Calculated properties

1. In2Si2O7 (indium pyrosilicate) in C2/m, No. 12, [001] axis strained uniaxially by -2%: optB86b-vdW average volume per atom 12 Å^3/atom [observed: unstrained In2Si2O7 (C2/m): volume 11.89 Å³/atom (300 K, diffraction)]
2. Zr3PdZn2 in P4mm, No. 99: GGA-PBEsol average volume per atom 18 Å^3/atom
3. InGa2P2As in I-4m2, No. 119: BEEF-vdW average volume per atom 24 Å^3/atom
4. rhombohedral germanium monotelluride, -0.5% (0001) biaxial strain: GGA-PBEsol average volume per atom 26 Å^3/atom [observed: unstrained GeTe (Fm-3m): volume 27.16 Å³/atom (diffraction)]
5. HfTiNbIn in P4mm, No. 99: MACE-MPA-0 (machine-learned potential) average volume per atom 20 Å^3/atom
6. BaLaCu4 in P6/mmm: r²SCAN average volume per atom 23 Å^3/atom
7. MnGa in Cmcm, No. 63: DFT-LDA average volume per atom 13 Å^3/atom
8. CaInSnH in P3m1, No. 156: HSE average volume per atom 23 Å^3/atom
9. MgHfAu2 in Fm-3m, No. 225: PET-OMAD-S (machine-learned potential) average volume per atom 18 Å^3/atom
10. CsHS (cesium hydrogen sulfide) in R3m, No. 160: PET-OMAD-S (machine-learned potential) average volume per atom 30 Å^3/atom
11. CsCO3 in R-3c, No. 167: DFT-LDA average volume per atom 21 Å^3/atom
12. WRh3 in P63/mmc, No. 194: BEEF-vdW average volume per atom 15 Å^3/atom [observed: volume 14.00 Å³/atom (diffraction)]
13. RbLiSe in P4/nmm, No. 129: rev-vdW-DF2 average volume per atom 26 Å^3/atom
14. Sr2Ga2Al2TeS7 in Cm, No. 8, [100] axis strained uniaxially by -1.2%: GGA-PBEsol average volume per atom 24 Å^3/atom
15. orthorhombic tin(II) sulfide in Pnma, No. 62, -1.5% (001) biaxial strain: MACE-MPA-0 (machine-learned potential) average volume per atom 26 Å^3/atom [observed: unstrained SnS (Pnma): volume 24.19 Å³/atom (diffraction)]
16. Pb2Mg2STe2Se in Amm2, No. 38: MS0 average volume per atom 29 Å^3/atom